Computed values

## cubic RbCaF3
vdW-DF-cx results
calculated least direct gap: 6.88 eV
measured: band gap = 10.9 eV

## defect chalcopyrite HgGa2S4 (space group I-4)
PBEsol results
volume: 22.2 Å³/atom
measured: volume = 22.21 Å³/atom (diffraction)

## LaVI5O16 (space group P21/c, #14)
PBE+U results
lattice constant a: 7.632 Å
lattice constant b: 18.411 Å
lattice constant c: 12.831 Å
cell angle β: 124.17 degrees

## MnPSe3 (space group R-3, #148)
BEEF-vdW results
formation energy: -0.33 eV/atom

## B3 AlSb
PBEsol results
remark: without LO-TO splitting
highest zone-center phonon: 311 cm-1
measured: highest zone-centre phonon = 319 cm⁻¹ (infrared reststrahlen reflectivity)

## cubic CoSe2 (space group Pa-3, #205)
r2SCANh results
formation energy: -0.36 eV/atom
measured: formation enthalpy = -92.5 kJ/mol (298.15 K, from cell measurements at 343 to 431 K, electrochemical cell)

## NaH (space group Fm-3m)
BLYP results
lattice constant a: 4.846 Å
measured: a = 4.879 Å (fcc)

## VMoO5 (space group P4/n, #85)
revTPSS results
magnetic moment: 0.14 μB/atom

## FeSiO3 (space group Pbca)
r2SCANh results
remark: in its own antiferromagnetic order
magnetic moment: 0.00 μB/atom

## stibnite Sb2S3 (space group Pnma, #62)
PBEsol results
volume: 23.6 Å³/atom
measured: volume = 24.16 Å³/atom (diffraction)

## KGaSnSe4 (space group I222, #23)
RPBE results
calculated least direct gap: 1.93 eV
measured: KGaSnSe4 (γ, cubic, Pa-3): band gap = 2.1 eV

## inverse spinel CoGa2O4 (space group Imma, #74)
PBE+U results
lattice constant a: 5.871 Å
lattice constant b: 6.017 Å
lattice constant c: 8.460 Å

## rocksalt TiC (space group Fm-3m, #225)
rVV10 results
bulk modulus: 244 GPa
measured: bulk modulus = 240.1 GPa

## Ni2VGa (space group Fm-3m, #225)
MS2 results
volume: 11.8 Å³/atom
measured: volume = 12.23 Å³/atom (diffraction)

## CsTbCdSe3 (space group Cmcm, #63)
revPBE+D3 results
lattice constant a: 4.222 Å
lattice constant b: 15.927 Å
lattice constant c: 11.034 Å
measured: a = 4.261, b = 15.832, c = 11.11 Å (153 K, diffraction, on the paper's own axes)

## diamond-cubic Ge (space group Fd-3m, #227)
PBE results
longitudinal speed of sound: 4.87 km/s
transverse speed of sound: 3.00 km/s
Debye temperature: 340 K
measured: longitudinal speed of sound = 5400 m/s, or 5.4 km/s, transverse speed of sound = 3.207 km/s (cubic, 0 K), Debye temperature = 370 K (diamond)

## tetragonal BaWO4
B3LYP results
volume: 17.5 Å³/atom

## Ba2ZnWO6 (space group Fm-3m, #225)
optB88-vdW results
volume: 13.6 Å³/atom
measured: volume = 13.37 Å³/atom (diffraction)

## orthorhombic LiGaS2
HSEsol results
calculated least direct gap: 4.26 eV
measured: band gap = 4.15 eV (orthorhombic Pna21, single crystal, optical absorption)

## Ce3Ga3Ge2O10S3 (space group P-62c, #190)
revPBE+D3 results
volume: 15.6 Å³/atom

## CrF3 (space group R-3c, #167)
RPBE results
calculated band gap: 1.72 eV

## Hf2Au (space group I4/mmm, #139)
r²SCAN results
volume: 20.3 Å³/atom
measured: volume = 20.19 Å³/atom (diffraction)

## zincite (ZnO), single point on the r2SCAN geometry
r2SCAN with independent particles and HSE06's gap results
electronic permittivity: 3.77
measured: electronic permittivity = 3.73

## Bi7O5F11 (space group C2, #5)
vdW-DF3-opt2 results
volume: 14.9 Å³/atom
measured: volume = 14.85 Å³/atom (293 K, diffraction)